DFT results

Q: What does DFT-HSE06 give for Sr2ZrNbO6 (strontium zirconium niobium oxide) [Fm-3m]?
A: The D(E) averaged from about 0.2 eV below to about 0.2 eV above E_F is 0.184 states/eV per atom.

Q: What does GW (G0W0@PBE) give for perovskite potassium trifluorozincate (-1.2% biaxial strain in the (110) plane)?
A: The calculated VBM–CBM gap is 7.57 eV.

Q: What does PET-OMAD-S (machine-learned potential) give for Zr3PdSi3 (zirconium palladium silicide) [C2/m] (+4.5% biaxial strain in the (001) plane, other dimensions held)?
A: The ΔE vs. the undeformed cell is 65.07 meV/atom and the direction-averaged in-plane stress σ_ip (positive for tension) is 12.39 GPa.

Q: What does HSE06+BSE give for LiBiO2 (lithium bismuth oxide) [P63/mmc]?
A: The median of the energy distribution of optical transitions is 4.744 eV.

Task: estimate the SevenNet-0 (machine-learned potential) result for CoPtNi2Si4 (cobalt platinum nickel silicide) [Amm2] (Amm2 order with 60% unlike pairs) (remark: doubtful: it relaxed to a cell whose proportions differ from the given one's by over 8%).
Answer: enthalpy of formation -0.35 eV/atom

Q: What does rVV10 give for Fe3Co3Pd4 [P3m1]?
A: The D(E) averaged from about 0.2 eV below to about 0.2 eV above E_F is 1.055 states/eV per atom, the spin polarisation of the electronic states near the Fermi level is -55.14 % and the largest atomic spin magnetic moment is 2.770 μ_B.

Task: estimate the SevenNet-0 (machine-learned potential) result for CuO2 [Cmcm] (remark: doubtful: it includes the strain energy of another functional's geometry).
Answer: enthalpy of formation -0.06 eV/atom

Q: What does DFT-r2SCAN give for Al3In5P4Sb4 [R3m]?
A: The enthalpy of formation is -0.30 eV/atom.

Task: estimate the DD-PBE0 result for C5H3Br2N [Fmm2].
Answer: calculated VBM–CBM gap 5.87 eV

Task: estimate the DFT-r2SCAN result for CaLaN (calcium lanthanum nitride) [P4/nmm].
Answer: volume per atom 27.5 Å³ per atom

Q: What does GLLB-SC give for BaBiFSe2 [P4/nmm] (+1.5% uniaxial strain along [110])?
A: The electron effective mass is 0.18 m₀.

Q: What does CHGNet 0.3.0 (machine-learned potential) give for Ba3MnBi2O9 (barium manganese bismuth oxide) [P-3m1]?
A: The bulk modulus K is 105 GPa.

Q: What does SevenNet-l3i5 (machine-learned potential) give for intermetallic NiAg2CuSn2 [Immm]?
A: The volume per atom is 18.4 Å³ per atom.

Q: What does HISS give for intermetallic Ta5Cr4Ni [P4/mmm]?
A: The D(E) averaged from about 0.2 eV below to about 0.2 eV above E_F is 0.531 states/eV per atom.

Q: What does rVV10 give for PtNi3O6 (platinum nickel oxide) [R3] (remark: not the ground state)?
A: The volume per atom is 10.1 Å³ per atom.

Task: estimate the vdW-DF3-opt1 result for spinel zinc gallate (+0.8% uniaxial strain along [001]) (remark: doubtful).
Answer: orientationally averaged effective hole mass (harmonic average) 1.637 m₀

Q: What does DFT-PBEsol give for PbMnZnF6 (lead manganese zinc fluoride) [P312]?
A: The volume per atom is 14.9 Å³ per atom.

Q: What does DFT (LDA) give for intermetallic Pt5Zn3 [Cmmm]?
A: The D(E) averaged from about 0.2 eV below to about 0.2 eV above E_F is 0.550 states/eV per atom.

Q: What does PET-OMat-S (machine-learned potential) give for intermetallic Mg4ScAg5 [P4/mmm]?
A: The bulk modulus K is 64 GPa.

Q: What does DFT-PBEsol give for Ag2S3SnTeZn [Cm] (Cm order with 50% unlike pairs)?
A: The energy relative to the Cm ordering with 100% unlike pairs is 32.97 meV/atom.

Task: estimate the AM05 result for PdFeO2 (palladium iron oxide) [R-3m].
Answer: calculated VBM–CBM gap 0.00 eV

Task: estimate the DFT-PBEsol result for SrV2MoO8 (strontium vanadium molybdenum oxide) [C2/m] (-0.75% biaxial strain in the (010) plane).
Answer: volume per atom 14.6 Å³ per atom

Measurements on FePd3 (Pm-3m) find a saturation moment per atom of 1.09 μB (experimental moment per formula unit).
Task: estimate the r2SCAN+SOC result for L12 FePd3.
Answer: net spin moment 1.10 μ_B/atom

Task: estimate the rev-vdW-DF2 result for Cu3BiO4 (copper bismuth oxide) [P63/mmc].
Answer: volume per atom 13.4 Å³ per atom

Q: What does PBE+U give for Ba2SrV3O9 (barium strontium vanadium oxide) [P1]?
A: The lattice parameter a is 5.701 Å, the unit cell dimension b is 5.705 Å and the lattice constant c is 13.95 Å.

Task: estimate the DFT-HSE06 result for Ti2S (titanium sulfide) [P63/mmc] (on the lattice of Ti2Se).
Answer: bulk modulus K 99 GPa

Q: What does PET-OMAD-S (machine-learned potential) give for CsCdBiBr6 (cesium cadmium bismuth bromide) [P312]?
A: The C44 is 4.83 GPa, the ν_VRH is 0.336, the isotropic aggregate V_P is 2.089 km s⁻¹, the polycrystalline transverse sound velocity is 1.037 km s⁻¹ and the θ_D from elastic constants is 100.9 K.

Task: estimate the rVV10 result for MgMnSi [P4/nmm] (+2.4% uniaxial strain along [001]).
Answer: volume per atom 15.8 Å³ per atom

Task: estimate the DFT-PBEsol result for CuInW2S8 (copper indium tungsten sulfide) [C2/c] (remark: doubtful).
Answer: orientationally averaged effective hole mass (harmonic average) 0.420 m₀

Q: What does HSE03 give for TaS2 [R-3m] (-2% uniaxial strain along [11-20])?
A: The D(E) averaged from about 0.2 eV below to about 0.2 eV above E_F is 0.425 states/eV per atom and the mean Fermi speed is 6.101 10⁵ m/s.

Task: estimate the DFT-r2SCAN result for BaCu4P2 (barium copper phosphide) [R-3m] (-3% biaxial strain in the (0001) plane, other dimensions held).
Answer: D(E) averaged from about 0.2 eV below to about 0.2 eV above E_F 0.272 states/eV per atom and direction-averaged in-plane stress σ_ip (positive for tension) -8.412 GPa

Task: estimate the HSE06+D3(BJ) result for C13H16Ru [P-1] (at 4 GPa).
Answer: calculated min. direct gap 4.339 eV